Simulation summary

Compound; Space group; System; Theory; Remark; Result; measured
WMo3S8; P-6m2; uniaxial strain ε = +1.5% along [11-20]; PET-OMAD-S+D3(BJ) (machine-learned potential); -; volume 16 Å^3/atom; -
K4HI3; P4/mmm; -; PBE+D3(BJ); -; calculated band-gap energy 3.3 eV; -
rocksalt lanthanum arsenide; Fm-3m; -; DFT (PBEsol); doubtful; DOS near E_F (about ±0.2 eV) 0.113 states/eV per atom; -
Ga5AlSb6; P3m1; under an applied pressure of 4.5 GPa; DFT (PBE); -; volume 28 Å^3/atom; -
BaCaF4; R-3m; -0.75% biaxial strain in the (11-20) plane; DFT-LDA; -; calculated band-gap energy 6.2 eV; -
Ge3Si5C4; P3m1; -; rSCAN; -; calculated band-gap energy 0.0 eV; -
TaNb2VC3; R3m; -; r2SCAN+SOC; -; DOS near E_F (about ±0.2 eV) 0.434 states/eV per atom; -
cubic calcium tin oxide; -; under an applied pressure of 1.5 GPa; rigid-ion Morse (force field); -; volume 13 Å^3/atom; CaSnO3 (Pm-3m) at ambient pressure: volume = 10.97 Å³/atom (diffraction)
In2AlNAs2; P3m1; -; MACE-MPA-0 (machine-learned potential); -; bulk modulus 72 GPa; -
Sn3SiGe4; P3m1; -; DFT (PBE); -; volume 28 Å^3/atom; -
Cd3Zn3S5Se; Cm; +1% biaxial strain in the (001) plane; PET-OMAD-S (machine-learned potential); -; volume 23 Å^3/atom; -
Ca3V2O5F2; I4/mmm; -; PBE+U; -; maximum atom-resolved spin moment 1.810 Bohr magnetons; -
BiTaTe4; R-3m; -; DFT (PBEsol); -; E_form -0.1 eV atom⁻¹; -
SrPbZr2O6; I-42m; +3% isotropic strain within the (001) plane; HSE03; -; calculated band-gap energy 4.3 eV; -
Pd4PbSi; Pmmn; on the lattice of Pd4GeSi; WC; -; DOS near E_F (about ±0.4 eV) 0.412 states/eV per atom; -
AgCuAl2; P4mm; +3% uniaxial strain along [100]; EAM (force field); -; "ΔE vs. the undeformed cell 3.376 meV atom⁻¹; σ (uniaxial, tension positive) 2.074 GPa"; -
ZrTiS4; P-3m1; +2% biaxial strain in the (0001) plane; HSE06 hybrid DFT; doubtful: the step to a band edge, which was taken from another method's bands, may not hold here; calculated band-gap energy 0.9 eV; -
rhenium ditelluride; -; isolated sheet; DFT (PBE); -; DOS near E_F (about ±0.2 eV) 0.677 states/eV per atom; -
Sr4As2O; I4/mmm; uniaxial strain ε = -1.5% along [110]; revPBE; -; volume 29 Å^3/atom; -
L12 MnPd3; Pm-3m; -; DFT (PBE); -; "DOS near E_F (about ±0.2 eV) 0.901 states/eV per atom; mean Fermi speed 3.438 10⁵ m/s; spin polarization near the Fermi level -13.06 %; maximum atom-resolved spin moment 3.861 Bohr magnetons"; MnPd3 (long-period Cu3Au-type superlattice, I4/mmm): ordered moment = 4.1 μB (powder, for Mn, neutron diffraction)
In7P6As; Cm; -; PET-MAD-S 1.6 (machine-learned potential); without LO-TO splitting; highest optical phonon frequency at Γ 329 1/cm; -
Na5NiF8; C2/m; -; PBE+U; -; magnetization M 0.2 μ_B/atom; -
In2GaSb2As; Imm2; -; r2SCAN meta-GGA; -; "G_VRH 26.60 GPa; VRH-averaged elastic modulus E 67.75 GPa; Hill-averaged Poisson ratio 0.274; empirical Vickers hardness estimate 4.016 GPa; speed of sound (longitudinal, polycrystalline) 3.922 km s⁻¹; transverse sound velocity v_t of the polycrystalline aggregate 2.189 km s⁻¹"; -
Sn3Ge4Si3; Cm; +0.8% biaxial strain in the (100) plane; PET-MAD-S 1.6 (machine-learned potential); -; volume 26 Å^3/atom; -